Crystal & Symmetry & System & Method & Result & measured \\
\hline
NbTiGe4 & Amm2 & - & PBEsol & N(E) within ~0.4 eV of E_F 0.512 states/eV per atom & - \\
CuO & P42/mmc & N substituting for O, 25% N & AM05 & N(E) within ~0.4 eV of E_F 0.438 states/eV per atom & - \\
CuNiSb2 & P-3m1 & Al_Ni, 11.1% Al doping & PBEsol & N(E) within ~0.4 eV of E_F 0.400 states/eV per atom & - \\
GeSi4C4Sn & P3m1 & B substituting for C (site 1 of 4), 1 in 12 & r2SCAN & N(E) within ~0.4 eV of E_F 0.058 states/eV per atom & - \\
Ag9Ga2Sn & P-3 & - & r2SCAN & N(E) within ~0.4 eV of E_F 0.297 states/eV per atom & - \\
TaNbC & P3m1 & - & PBE & N(E) within ~0.4 eV of E_F 0.381 states/eV per atom & - \\
ZnCuS4 & P2_1/c & - & r2SCAN & N(E) within ~0.4 eV of E_F 0.335 states/eV per atom & - \\
CuC2N2S2 & - & Li_Cu in a sheet, site fraction 1/5 & LDA & N(E) within ~0.4 eV of E_F 0.301 states/eV per atom & - \\
Hf4CN2 & I-4m2 & - & LDA & N(E) within ~0.4 eV of E_F 0.495 states/eV per atom & - \\
α-Rh2As & - & - & r2SCAN & N(E) within ~0.4 eV of E_F 0.367 states/eV per atom & - \\
copper (Cu) & - & - & PBE & N(E) within ~0.4 eV of E_F 0.329 states/eV per atom & - \\
Fe2Li2PAs & P4mm & - & PBE & N(E) within ~0.4 eV of E_F 0.534 states/eV per atom & - \\
Mo5W3 & Pmmm & Nb_W (next to 6 Mo and 2 W), 8.33% Nb doping & optB88-vdW & N(E) within ~0.4 eV of E_F 0.576 states/eV per atom & - \\
B2 CdSr & - & - & r2SCAN & N(E) within ~0.4 eV of E_F 0.699 states/eV per atom & - \\
CuVO4 & Imma & Cr_V, 25% Cr doping & LDA & N(E) within ~0.4 eV of E_F 0.354 states/eV per atom; total spin magnetic moment of the cell 0.000 μB; highest spin moment of any atom 0.000 μB & - \\
Zr6AlSn & Pm-3 & neutral Sn vacancy, 32-atom cell & r2SCAN & N(E) within ~0.4 eV of E_F 1.153 states/eV per atom & - \\
Ni3PtGe2Si2 & Amm2 & Sb_Ge (6-fold site), 25% Sb doping & r2SCAN & N(E) within ~0.4 eV of E_F 0.350 states/eV per atom & - \\
tantalum disilicide (TaSi2) & P3_212 & - & PBE & N(E) within ~0.4 eV of E_F 0.299 states/eV per atom & - \\
HfSTe & P3m1 & S_Te^×, 27 atoms per supercell & PBE+D3(BJ) & N(E) within ~0.4 eV of E_F 0.187 states/eV per atom & - \\
VHfSi & P4/nmm & Al_Si, site fraction 1/8 & AM05 & N(E) within ~0.4 eV of E_F 0.523 states/eV per atom & - \\
ReW3O12 & P4/mmm & N_O (site 2 of 5), site fraction 1/24 & r2SCAN & N(E) within ~0.4 eV of E_F 0.116 states/eV per atom & - \\
L10 iron palladium & P4/mmm & at a (001) biaxial strain of +1.2% & PBE & N(E) within ~0.4 eV of E_F 0.829 states/eV per atom; spin polarization ratio near the Fermi energy -64.84 %; highest spin moment of any atom 3.002 μB & unstrained FePd (P4/mmm): ordered moment 3.01 μB (for Fe, extrapolated from room temperature to 0 K, by neutron diffraction) \\
SnGe2Sb2Te6 & Cm & - & r²SCAN+rVV10 & N(E) within ~0.4 eV of E_F 0.167 states/eV per atom & - \\
InPd5P & P4/mmm & - & PBE & N(E) within ~0.4 eV of E_F 0.229 states/eV per atom & - \\
MoTaSSe3 & P3m1 & As_S, site fraction 1/4 & r²SCAN+D3(BJ) & N(E) within ~0.4 eV of E_F 0.343 states/eV per atom & - \\
Au2Cu2In3Sn & P3m1 & - & revPBE+D3(BJ) & N(E) within ~0.4 eV of E_F 0.388 states/eV per atom & - \\
CuCaP & P6_3/mmc & V_P^×, 24 atoms per supercell & PBEsol & N(E) within ~0.4 eV of E_F 0.333 states/eV per atom & - \\
Si2CGe & P-4m2 & Si_C^×, 32 atoms per supercell & revPBE+D3(BJ) & N(E) within ~0.4 eV of E_F 0.154 states/eV per atom & - \\
FeNi & Fmmm & - & rev-vdW-DF2 & N(E) within ~0.4 eV of E_F 1.028 states/eV per atom; spin polarization ratio near the Fermi energy -30.15 %; highest spin moment of any atom 2.553 μB & Fe0.5Ni0.5 (alloy, Fm-3m): ordered moment 2.6 μB (for Fe, neutron diffraction and magnetometry) \\
Ga5CoY & P4/mmm & Pd_Co, site fraction 1/4 & LDA & N(E) within ~0.4 eV of E_F 0.359 states/eV per atom & - \\
Ti3CN2 & P-3m1 & - & r2SCAN & N(E) within ~0.4 eV of E_F 0.363 states/eV per atom & - \\
Nb3C2N & P6_322 & - & SCAN & N(E) within ~0.4 eV of E_F 0.417 states/eV per atom & - \\